| formula | space group | system | theory | remark | result | measured |
|---|---|---|---|---|---|---|
| InAl3PAs3 | R3m, no. 160 | - | MACE-MPA-0 (machine-learned potential) | - | E_f -0.42 eV/atom | - |
| Si2CO6 | C2, no. 5 | +1.2% uniaxial strain along [010] | DFT-LDA | - | unit-cell parameter a 7.461 Å; cell length b 4.860 Å; c-axis lattice parameter 5.020 Å; theoretical density 2.997 g/cm^3; nearest-neighbor distance averaged over all atoms 1.480 Å; shortest Si–neighbor distance in the first coordination shell 1.605 Å | - |
| cobalt blue (CoAl2O4) | - | -1.2% uniaxial strain along [110] | DFT-LDA | doubtful | conduction-band effective mass 2.20 m₀ | - |
| Pt2AgZn | Pmmm | -1% biaxial strain in the (100) plane | optB88-vdW | - | theoretical band-gap energy 0.00 eV | - |
| PtPdSi2 | Pmc21, no. 26 | +2.4% biaxial strain in the (010) plane | r2SCAN meta-GGA | - | unit-cell parameter a 3.629 Å; cell length b 5.912 Å; c-axis lattice parameter 5.716 Å; theoretical density 9.687 g/cm^3; nearest-neighbor distance averaged over all atoms 2.434 Å; shortest Si–neighbor distance in the first coordination shell 2.414 Å | - |
| ScInS2Se | P2/m, no. 10 | - | MACE-MPA-0 (machine-learned potential) | - | E_f -0.98 eV/atom | - |
| ZnSiO3 | Pnma, no. 62 | - | SevenNet-0 (machine-learned potential) | - | volume 8.6 Å3/atom | ZnSiO3 (C2/c): volume = 11.05 Å³/atom (diffraction) |
| Co3PtSi4 | R3, no. 146 | - | GFN1-xTB (tight binding) | without LO-TO splitting | highest Γ-point phonon frequency 391 1/cm | - |
| La2CrNiO6 | Fm-3m, no. 225 | - | DFT (PBEsol) | - | E_f -2.55 eV/atom | - |
| Pb2ZrSnO6 | R3m | - | DFT-LDA | - | volume 13.8 Å3/atom | - |
| CuSnO2 | - | nanosheet | PBE+D3 | - | theoretical band-gap energy 0.00 eV | - |
| rock-salt PbS | - | +0.5% biaxial strain in the (001) plane | PET-OMat-S (machine-learned potential) | - | volume 27.3 Å3/atom | unstrained PbS (Fm-3m): volume = 25.86 Å³/atom (120 K, diffraction) |